First-principles data

We ran optB88-vdW on Fe2 Nb9 Ru1 (C2/m) and found that its mean density of states in a window of roughly ±0.4 eV centred on EF is 0.838 states/eV per atom. We ran DFT (LDA) on ordered GeS₀.₂₅Se₁.₇₅ (P3m1) and found that its mean density of states in a window of roughly ±0.4 eV centred on EF is 0.437 states/eV per atom. We ran DFT-HSE06 on B4 Fe1 Mn2 Re1 (Pm) and found that its mean density of states in a window of roughly ±0.4 eV centred on EF is 0.183 states/eV per atom, its degree of spin polarisation around EF is -26.17 %, its largest local magnetic moment (spin contribution) is 3.376 μ_B and its excess enthalpy over a mechanical mixture of Pm Mn₃FeB₄ and Pm Re₃FeB₄ is -80.73 meV per atom. When Co3 Ge4 Ir1 (Pm) is calculated with DFT-r2SCAN, the mean density of states in a window of roughly ±0.4 eV centred on EF is 0.613 states/eV per atom, the ω_max(Γ) of the simulation cell is 301.8 cm-1 and the excess enthalpy over a mechanical mixture of Pnma CoGe and Pnma IrGe is 2.926 meV per atom. When C1 N2 Ti6 Zr3 (C2/m) is calculated with DFT-PBEsol, the mean density of states in a window of roughly ±0.4 eV centred on EF is 0.718 states/eV per atom, the Hill shear modulus is 84.35 GPa, the E_VRH is 211.6 GPa, the ω_max(Γ) of the simulation cell is 675.7 cm-1, the excess enthalpy over a mechanical mixture of Cmmm ZrTi₂N and Cmmm ZrTi₂C is -3.220 meV per atom and the polycrystalline Poisson's ratio ν (Hill average) is 0.254. We ran DFT-r2SCAN on γ′-Ni₃Al (Pm-3m) and found that its mean density of states in a window of roughly ±0.4 eV centred on EF is 0.611 states/eV per atom, its degree of spin polarisation around EF is -50.94 % and its largest local magnetic moment (spin contribution) is 0.350 μ_B. Experiment gives it an ordered moment of 0.075 μB (cubic Cu3Au type (L1_2), for Ni, magnetisation). We ran DFT (LDA) on ordered Ca₄Sn₀.₅Ge₀.₅P (I4/mmm) (at 3 GPa) and found that its mean density of states in a window of roughly ±0.4 eV centred on EF is 0.378 states/eV per atom. We ran MS-B86bl on MgRhN (P42/mmc) and found that its mean density of states in a window of roughly ±0.4 eV centred on EF is 0.362 states/eV per atom. We ran TPSS on ordered Sr₂Ir₂Al₀.₅Ga₀.₅Si (I4mm) and found that its mean density of states in a window of roughly ±0.4 eV centred on EF is 0.486 states/eV per atom. When S1 Zr1 (P4/nmm) is calculated with DFT-PBEsol, the mean density of states in a window of roughly ±0.4 eV centred on EF is 0.587 states/eV per atom. When As1 Bi1 P1 Sb1 Sc4 (P2/m) is calculated with DFT-HSE06, the mean density of states in a window of roughly ±0.4 eV centred on EF is 0.148 states/eV per atom, the Hill shear modulus is 48.25 GPa, the E_VRH is 120.9 GPa, the ω_max(Γ) of the simulation cell is 285.6 cm-1, the excess enthalpy over a mechanical mixture of P2/m Sc₄PAsSb₂ and P2/m Sc₄PAsBi₂ is -1.561 meV per atom and the polycrystalline Poisson's ratio ν (Hill average) is 0.253. We ran DFT-r2SCAN on Cd1 Ge1 Si1 Sr1 Zn1 (C2) and found that its mean density of states in a window of roughly ±0.4 eV centred on EF is 0.211 states/eV per atom and its ω_max(Γ) of the simulation cell is 342.3 cm-1. We ran DFT-r2SCAN on Cu4SiGeTe6 (Cm) and found that its mean density of states in a window of roughly ±0.4 eV centred on EF is 0.199 states/eV per atom, its ω_max(Γ) of the simulation cell is 343.5 cm-1 and its excess enthalpy over a mechanical mixture of Imm2 Cu₂GeTe₃ and Imm2 Cu₂SiTe₃ is -0.932 meV per atom. We ran DFT-PBEsol on Ge1 Ni1 Ta1 (Pnma) and found that its mean density of states in a window of roughly ±0.4 eV centred on EF is 0.546 states/eV per atom. When La3AlC (Pm-3m) is calculated with AM05, the mean density of states in a window of roughly ±0.4 eV centred on EF is 0.813 states/eV per atom. When La4Pt3O8 (I4/mmm) (on the lattice of La4Ni3O8) is calculated with DFT-PBEsol, the mean density of states in a window of roughly ±0.4 eV centred on EF is 0.222 states/eV per atom.